Calculated properties

Compound & Space group & System & Theory & Remark & Result & observed \\
\hline
tetragonal Ba2Zn2AsSbF2 & P4mm & -1% strain applied along the [100] axis & HSE & - & calculated minimum vertical band gap 0.552 eV; strain energy 0.627 meV/atom; σ (uniaxial, tension positive) -0.883 GPa & - \\
Rh5Pb3 & Cmmm & - & HSE & - & volume 16.9 Å³ per atom & - \\
SrMgGa3 & I-4m2 & - & r²SCAN & - & near-Fermi-level density of states (DOS, window half-width ≈ 0.2 eV) 0.246 states/eV per atom & - \\
Sr2PdCu & R3m & - & vdW-DF-cx & - & E_f -0.31 eV per atom & - \\
orthorhombic CsRbTe2 & Pmc2_1 & - & PET-OMat-S+D3(BJ) (machine-learned potential) & without LO-TO splitting & highest optical phonon frequency at Γ 160 cm-1 & - \\
MgCrH6 & R-3 & - & GGA-PBEsol & - & E_f 0.20 eV per atom & - \\
TaPd2 & Immm & -0.75% uniaxial strain along [001] & OFR2 & - & volume 15.3 Å³ per atom & unstrained TaPd2 (Immm): volume = 15.36 Å³/atom (diffraction) \\
trigonal MgPbSe2 & P-3m1 & - & optB88-vdW & - & second-order elastic constant C13 31.46 GPa; second-order elastic constant C33 108.3 GPa; second-order elastic constant C44 31.37 GPa; ν_H 0.281; polycrystalline longitudinal elastic wave velocity v_l 3.763 km/s; transverse sound velocity v_t of the polycrystalline aggregate 2.077 km/s & - \\
monoclinic Sr2HgO2Cl2 & C2/m & -1% biaxial strain parallel to (001) & r²SCAN & - & calculated energy gap 3.98 eV & - \\
tetragonal RbNaZnO2 & I4mm & - & GW (G0W0@HSE06) & - & calculated minimum vertical band gap 4.248 eV & - \\
monoclinic TlNbO4 & P2/c & - & WC & doubtful: it includes the strain energy of another functional's geometry & E_f -2.03 eV per atom & - \\
tetragonal Tl3InF4 & I4mm & - & r2SCAN+rVV10 & - & hole eff. mass (directional harmonic avg.) 1.628 mₑ; highest Γ-point phonon frequency of the simulation cell 302.3 cm-1 & - \\
AgCu2PS4 & Pmn21 & +1.6% uniaxial strain along [010] & BEEF-vdW & - & strain energy 0.916 meV/atom; σ (uniaxial, tension positive) 0.995 GPa & - \\
monoclinic CaBiBO4 & C2/m & - & r²SCAN & - & mean Ca-site bond distance (CN = 9) 2.599 Å & - \\
monoclinic TaW2Nb & C2/m & - & GGA-PBEsol & - & bulk modulus B 257 GPa & - \\
tetragonal KBaSeCl & P4/mmm & - & GGA-PBEsol & - & calculated minimum vertical band gap 2.195 eV & - \\
Ga3AlNAs3 & P3m1 & - & GFN1-xTB (tight binding) & without LO-TO splitting & highest optical phonon frequency at Γ 432 cm-1 & - \\
hexagonal TiTaInC & P6_3mc & - & PET-OMat-S (machine-learned potential) & - & bulk modulus B 141 GPa & - \\
CsCl-type CoSi & - & - & LDA & - & volume 10.2 Å³ per atom & - \\
ZrTiCu & P4/mmm & - & r2SCAN+SOC & - & E_f -0.10 eV per atom & - \\
trigonal GeH & P-3m1 & - & MN12-SX & - & calculated energy gap 0.64 eV & - \\
cubic AgYScAl & F-43m & - & r²SCAN & - & E_f -0.38 eV per atom & - \\
monoclinic TiSn2Se6 & C2/m & - & rVV10 & - & bulk modulus B 37 GPa & - \\
orthorhombic BaSrRu4P4 & Cmmm & - & MACE-MPA-0 (machine-learned potential) & - & bulk modulus B 100 GPa & - \\
orthorhombic Al2In2PAsSb2 & Fmm2 & +2% strain along [100], no Poisson relaxation & HSE & - & calculated minimum vertical band gap 0.911 eV; strain energy 3.684 meV/atom; σ (uniaxial, tension positive) 2.081 GPa & - \\
RbZnSb & P-6m2 & - & GGA-PBEsol & doubtful & low-frequency dielectric constant 17.9 & - \\
trigonal Hf2Zr2C & P-3m1 & - & mBEEF & - & calculated energy gap 0.00 eV & - \\
monoclinic Pd3TeS3Se2 & Cm & constrained to the Pt3TeS3Se2 lattice & r2SCAN-L & - & near-Fermi-level density of states (DOS, window half-width ≈ 0.2 eV) 0.381 states/eV per atom & - \\
YNiZn4 & P-6m2 & - & r²SCAN & - & E_f -0.38 eV per atom & - \\
Pt3ZnGa2 & P4/mmm & - & optB88-vdW & doubtful: it includes the strain energy of another functional's geometry & E_f -0.47 eV per atom & - \\
trigonal Sc2N & P-3m1 & - & SevenNet-l3i5 (machine-learned potential) & without LO-TO splitting & highest optical phonon frequency at Γ 427 cm-1 & - \\
LaRhP & I41md & -2.4% uniaxial strain along [110] & r²SCAN & - & min. optical phonon freq. at Γ (imag. as negative) 83.91 cm-1 & - \\